Calculated properties

HfPdCuSn2 in I-4m2
functional: r²SCAN+SOC
mean atomic volume: 19 Å^3/atom

CaZnGe in P63mc, at 0.5 GPa
functional: PBEsol+D3(BJ)
mean atomic volume: 19 Å^3/atom

BeZnSe2 in R3m, +1% uniaxial strain along [0001]
functional: MACE-MPA-0 (machine-learned potential)
mean atomic volume: 21 Å^3/atom

Ba3LaO4 in C2/m, -3% biaxial strain in the (001) plane
functional: WC
mean atomic volume: 19 Å^3/atom

Sc2AlF9 in P-3m1
functional: GGA-PBEsol
mean atomic volume: 15 Å^3/atom

Sc2RuCo in Fm-3m
functional: PET-OMat-S (machine-learned potential)
mean atomic volume: 16 Å^3/atom

B2 rhodium aluminide in Pm-3m, -1% biaxial strain in the (111) plane
functional: DFT-LDA
mean atomic volume: 13 Å^3/atom

TaTi3Si8 in C222
functional: SCAN+rVV10
mean atomic volume: 14 Å^3/atom

HgZnSi2P4 in I-4
functional: r²SCAN
mean atomic volume: 20 Å^3/atom

T′-La2CuO4 in I4/mmm, -2.25% biaxial strain in the (100) plane
functional: HISS
mean atomic volume: 14 Å^3/atom
experiment: unstrained La2CuO4 (Cmce): volume = 13.63 Å³/atom (diffraction)

MnFe2 in Cmcm, +2.4% biaxial strain in the (100) plane
functional: HSE
mean atomic volume: 10 Å^3/atom

ScPdGa in P-6m2
functional: HSE
mean atomic volume: 17 Å^3/atom

Sc3InN4 in Cmmm
functional: GGA-PBEsol
mean atomic volume: 12 Å^3/atom

chalcopyrite AgTlSe2 in I-42d, -1.5% biaxial strain in the (100) plane
functional: CAM-B3LYP
mean atomic volume: 29 Å^3/atom
experiment: unstrained AgTlSe2 (P-31m): volume = 28.01 Å³/atom (diffraction)

GaAl3N3P in Cm, +1.5% biaxial strain in the (010) plane
functional: GGA-PBEsol
mean atomic volume: 13 Å^3/atom

CrB-type strontium monosilicide
functional: GGA-PBEsol
mean atomic volume: 27 Å^3/atom
experiment: volume = 27.64 Å³/atom (diffraction)

YZn3Co2 in Cmmm
functional: HSE
mean atomic volume: 16 Å^3/atom

Sn2GeSi in Pmm2, at 2 GPa
functional: GFN1-xTB (tight binding)
mean atomic volume: 27 Å^3/atom

Mg2HfO4 in C2/m, -2.25% biaxial strain in the (100) plane
functional: SevenNet-l3i5 (machine-learned potential)
mean atomic volume: 13 Å^3/atom

LaCu2Ga3 in P6/mmm, +0.8% biaxial strain in the (10-10) plane
functional: AM05
mean atomic volume: 17 Å^3/atom

ZnSiPSb in Cc
functional: r²SCAN
mean atomic volume: 23 Å^3/atom

CuGaSeTe in I212121
functional: r²SCAN
mean atomic volume: 25 Å^3/atom

InGa5NPAs4 in Pmm2
functional: MACE-MPA-0 (machine-learned potential)
mean atomic volume: 22 Å^3/atom

Ag2GeS3 in Imm2
functional: r²SCAN
mean atomic volume: 22 Å^3/atom
experiment: Ag2GeS3 (Cmc21): volume = 22.06 Å³/atom (diffraction)

NiHf in P21/m
functional: r²SCAN
mean atomic volume: 16 Å^3/atom

TaNb2Au6Ga3 in Cmmm
functional: HSE
mean atomic volume: 17 Å^3/atom

Ba2SSe in R-3m
functional: PET-OMat-S (machine-learned potential)
mean atomic volume: 35 Å^3/atom

PtAg3 in Pm-3m, +1% biaxial strain in the (111) plane
functional: r²SCAN
mean atomic volume: 17 Å^3/atom

MgSc2HfO6 in R3
functional: vdW-DF2
mean atomic volume: 12 Å^3/atom

Ga4AlP2As3 in R3m, -1.5% biaxial strain in the (0001) plane
functional: SevenNet-l3i5 (machine-learned potential)
mean atomic volume: 22 Å^3/atom

CsRbTeF6 in P3, +1% biaxial strain in the (0001) plane
functional: r²SCAN+SOC
mean atomic volume: 19 Å^3/atom

BeCd2ZnS4 in R3m
functional: PET-OMAD-S+D3(BJ) (machine-learned potential)
mean atomic volume: 20 Å^3/atom